Calculated properties

Q: What does r²SCAN give for AgNi₂Zn₉ in P4/mmm?
A: The volume is 13.3 Å³/atom.

Q: What does r²SCAN give for the 99Ru Mössbauer spectrum of YRuP in P-62m?
A: The isomer shift against Ru metal (Ru) is -0.53 mm/s, the quadrupole coupling (Ru) is 0.04 mm/s, the field gradient Vzz (Ru) is 0.56 ×10²¹ V/m² and the field gradient's asymmetry (Ru) is 0.56.

Q: What does r2SCAN+rVV10 give for As₄Ba₂Sn₂Sr in C2/m?
A: The nearest neighbours (Sn–As) is 2.66 Å, the nearest neighbours (Sr–As) is 3.23 Å and the nearest neighbours (Ba–As) is 3.39 Å.

Q: What does r²SCAN give for GaSb₃Sc₅ in Pnma?
A: The states at the Fermi level is 0.74 per eV per atom.

Q: What does HSE06 give for Br₂Pb₂S in Cmcm?
A: The calculated least direct gap is 2.61 eV, the calculated band gap with spin-orbit coupling is 1.79 eV and the calculated least direct gap with spin-orbit coupling is 1.91 eV.

Q: What does r2SCAN+rVV10 give for C₁₀H₁₉Cl₂N₅O₂ in P-1?
A: The mean Bader charge (C) is 0.60 e, the mean Bader charge (H) is 0.24 e, the mean Bader charge (O) is -1.26 e, the mean Bader charge (N) is -1.31 e and the mean Bader charge (Cl) is -0.77 e.

Q: What does HSE06 give for Sr4Fe4O11 in Cmmm?
A: The calculated least direct gap is 1.87 eV.

Q: What does r²SCAN give for Cu₂FO₂ in I4/mmm?
A: The states at the Fermi level per eV per atom of its element (Cu 3d) is 0.42, the states at the Fermi level per eV per atom of its element (O 2p) is 0.33 and the states at the Fermi level per eV per atom of its element (F 2p) is 0.16.

Q: What does r²SCAN give for Ga₃Sc in P6₃/mmc?
A: The nearest neighbours (Ga–Ga) is 2.74 Å and the nearest neighbours (Sc–Ga) is 2.90 Å.

Task: estimate the r2SCAN+rVV10 result for C₆H₁₉N₇O₄ in P-1.
Answer: volume 8.8 Å³/atom
Experiment gives it a volume of 9.58 Å³/atom (150 K, diffraction).

Q: What does r²SCAN give for Ge₂Hf₂Rh in C2/m?
A: The states at the Fermi level per eV per atom of its element (Hf 5d) is 0.51, the states at the Fermi level per eV per atom of its element (Rh 4d) is 0.39, the states at the Fermi level per eV per atom of its element (Ge 4s) is 0.008 and the states at the Fermi level per eV per atom of its element (Ge 4p) is 0.13.

Task: estimate the r²SCAN result for Zr3FePd12 in P4/mmm.
Answer: largest spin moment within a sphere 3.67 μB

Q: What does r²SCAN give for MnTaTi₃ in C2/m?
A: The states at the Fermi level per eV per atom of its element (Ti 3d) is 0.99, the states at the Fermi level per eV per atom of its element (Ta 5d) is 0.72 and the states at the Fermi level per eV per atom of its element (Mn 3d) is 0.45.

Q: What does r²SCAN give for La₁₂Ni₆Sn in Im-3?
A: The quadrupole coupling size (Ni) is 27.4 MHz, the highest NQR line (Ni) is 14.2 MHz and the field gradient Vzz (Sn) is 0.00 ×10²¹ V/m².

Q: What does r2SCAN shifted to the HSE06 gap give for BiCsO₅Sr₂ in Immm?
A: The onset of direct absorption at 1 per μm is 3.43 eV, the calculated onset above band gap is 0.66 eV, the onset of direct absorption at 10 per μm is 3.84 eV, the direct absorption at 589 nm is 0.00 per μm and the efficiency of an ideal solar cell 0.5 μm thick by direct absorption is 2.1 %.

Task: estimate the r²SCAN result for MnFeIr6 in P4/mmm.
Answer: calculated band gap 0.00 eV

Q: What does r²SCAN give for NiPd₁₄Zn in Amm2?
A: The nearest neighbours (Ni–Pd) is 2.62 Å, the nearest neighbours (Pd–Zn) is 2.65 Å and the nearest neighbours (Pd–Pd) is 2.71 Å.

Q: What does r²SCAN give for Cu₅Mo in P4/mmm?
A: The reflectance (450 nm) is 55 %, the reflectance (550 nm) is 61 %, the reflectance (633 nm) is 70 % and the reflectance (650 nm) is 71 %.

Q: What does r²SCAN give for Be₅Pt in F-43m?
A: The nearest neighbours (Be–Be) is 2.10 Å and the nearest neighbours (Pt–Be) is 2.47 Å.

Task: estimate the r²SCAN result for Ca2Pd7Al12 in P-6.
Answer: bulk modulus 112 GPa

Task: estimate the r2SCAN+rVV10 result for Ba2MgAg3Bi4 in P-4m2.
Answer: mean Bader basin volume (Ba) 29.6 Å³, mean Bader basin volume (Mg) 8.4 Å³, mean Bader basin volume (Ag) 24.6 Å³ and mean Bader basin volume (Bi) 38.1 Å³

Q: What does r2SCAN+SOC give for Br₄CsLiPb in P2₁/m?
A: The valence spin splitting is 0.00 meV, the valence spin splitting coefficient α is 0.00 eV Å, the conduction spin splitting is 0.00 meV and the conduction spin splitting coefficient α is 0.00 eV Å.

Task: estimate the r2SCAN+rVV10 result for BaCa₂Cl₈Mg in P2/m.
Answer: energy above hull 72 meV/atom, cohesive energy 4.23 eV/atom and density 2.61 g/cm³

Task: estimate the r2SCAN+rVV10 result for BiHS₂ in Pnma.
Answer: formation energy -0.36 eV/atom